Crystal  Space group  Method  Result  observed
FeB  Cmcm  r2SCAN+rVV10  site magnetic moment (max.) 1.98 μB; saturation magnetization 1.39 T; magnitude of the spin polarization at the Fermi level 47 %; energy change from FM to the most stable non-FM ordering 40 meV per magnetic atom  FeB (Pnma): ordered moment 1.1 μB (for Fe, 4 K, magnetisation), saturation moment per atom 0.56 μB (extrapolated to 0 K)
monoclinic Ag1 F6 Hf1  C2/m  r2SCAN  site magnetic moment (max.) 0.64 μB; saturation magnetization 0.00 T; energy change from FM to the most stable non-FM ordering -9 meV per magnetic atom  -
Lu2MnSe4 spinel  -  r2SCAN  site magnetic moment (max.) 4.35 μB; saturation magnetization 0.00 T; energy change from FM to the most stable non-FM ordering -5 meV per magnetic atom  -
rhombohedral Fe1 Mg1 O12 P3 Ti1  R3c  r2SCAN+U  site magnetic moment (max.) 4.00 μB; saturation magnetization 0.00 T; energy change from FM to the most stable non-FM ordering -17 meV per magnetic atom  -